When CaLaTi₂O₆ (P2) is calculated with r2SCAN+U, the volume per atom is 12 A^3/atom.
When Sc₄In₅Ga₂ (P2/m) is calculated with r2SCAN, the elastic constant C44 is 64.9 GPa, the elastic constant C55 is 29.6 GPa, the elastic constant C66 is 67.6 GPa, the elastic constant C15 is -5.1 GPa, the elastic constant C25 is -1.2 GPa and the elastic constant C35 is 8.1 GPa.
We ran r2SCAN on CaLaAg₂ (P4/mmm) and found that its width of the hyperbolic frequency range is 0.00 eV and its average imaginary part of the interband relative permittivity (800–2500 nm) is 23.
When Ba4Mn3O10 (Cmce) is calculated with HSE06, the magnitude of the largest Mn magnetic moment within atomic spheres is 2.58 μ_B. In experiments on Ba4Mn3O10 (Cmce), the ordered moment is 2.23 μB (orthorhombic, zigzag chains of face-sharing trimers, powder, for Mn, neutron diffraction).
We ran r2SCAN on ZrMnAl (Imma) and found that its formation energy is -0.4 eV per atom.
We ran r2SCAN on V₆NiIr₅ (P2/m) and found that its formation energy is -0.5 eV per atom.
When CaCu₂ZnGa (Imm2) is calculated with r2SCAN, the worst-axis ρ0λ is 14.7 ×10⁻¹⁶ Ω m².
When HfGe₂O₆ (C2/c) is calculated with r2SCAN, the 2p-projected electron count per O site in the occupied bands is 5.0 and the DOS-weighted average of E − E_VBM over occupied O 2p states is -2.03 eV.
We ran r2SCAN on Sc2RhGe (P21/m) and found that its elastic shear modulus is 41.9 GPa, its Young's modulus E is 111 GPa, its Poisson coefficient is 0.32, its mass density is 6.05 g/cm³, its B is 93.5 GPa and its A^U is 2.5.
We ran r2SCAN+rVV10 on Rb₂HgSnTe₄ (I-42m) and found that its elastic constant C11 is 33.6 GPa, its elastic constant C12 is 12.8 GPa, its elastic constant C13 is 10.3 GPa, its elastic constant C33 is 48.4 GPa, its elastic constant C44 is 10.7 GPa and its elastic constant C66 is 11.1 GPa.
When Ba₂PF (P3m1) is calculated with r2SCAN+rVV10, the electron effective mass in the ab plane is 0.38 mₑ and the electron m* (∥ c) is 0.46 mₑ.
We ran r2SCAN on Ca₂CuGa₃Ge₄ (P-4m2) and found that its interband part of Im ε(ω) at a photon energy of 0.5 eV is 41, its interband part of Im ε(ω) at a photon energy of 0.75 eV is 22, its interband part of Im ε(ω) at a photon energy of 1 eV is 22, its interband part of Im ε(ω) at a photon energy of 1.25 eV is 15, its interband part of Im ε(ω) at a photon energy of 1.5 eV is 12 and its interband part of Im ε(ω) at a photon energy of 2 eV is 23.
We ran r2SCAN on Zr₄FePt (P4/mcc) and found that its worst-axis ρ0λ is 19.3 ×10⁻¹⁶ Ω m² and its spin polarization of the current is 14 %.
We ran r2SCAN on Rb₃GdSi₂O₇ (P6₃/mmc) and found that its average atomic basin volume of rubidium from Bader analysis is 24.7 Å^3, its average atomic basin volume of gadolinium from Bader analysis is 14.5 Å^3, its average atomic basin volume of silicon from Bader analysis is 2.8 Å^3 and its average atomic basin volume of oxygen from Bader analysis is 16.6 Å^3.
We ran r2SCAN on Sc₂RuSn₂ (C2/m) and found that its 3d-projected electron count per Sc site in the occupied bands is 1.8, its EF-referenced center of mass of the occupied Sc 3d partial DOS is -1.71 eV, its 4d-projected electron count per Ru site in the occupied bands is 7.6, its EF-referenced center of mass of the occupied Ru 4d partial DOS is -1.97 eV, its 5s-projected electron count per Sn site in the occupied bands is 1.4 and its EF-referenced center of mass of the occupied Sn 5s partial DOS is -7.80 eV.
When Mg₂Au₄ZnIn (R-3m) is calculated with r2SCAN, the magnitude of e²qQ/h at the Zn site is 3.12 MHz, the frequency of the uppermost Zn NQR line is 0.936 MHz, the Vzz at the In nucleus is 1.63 ×10²¹ V/m², the EFG asymmetry parameter η at the In site is 0.00, the magnitude of e²qQ/h at the In site is 30.4 MHz and the frequency of the uppermost In NQR line is 5.06 MHz.